First-principles data

orthorhombic InN3ScY(010) surface in Imm2, 4.7 Å film
functional: DFT-PBE
computed smallest direct gap: 1.512 eV

trigonal AsCd2I in P3m1
functional: r2SCAN+D3(BJ)
computed smallest direct gap: 0.149 eV

orthorhombic GeS in Pnma, sheet, 4 layers
functional: DFT-HSE06
computed smallest direct gap: 1.955 eV
lab value: bulk GeS (Pnma): smallest direct gap 1.6 eV (single crystal, room-temperature absorption)

Ga2PSb in Pmn21, (100) surface, 8.3 Å film
functional: DFT-HSE06
computed smallest direct gap: 2.215 eV